DFT results

Compound & Space group & Method & V/N [Å^3/atom] & experiment \\
\hline
Hg1 O2 & Pa-3, No. 205 & r2SCAN & 13.8 & Hg1 O2 (Pbca): volume = 14.62 Å³/atom (diffraction) \\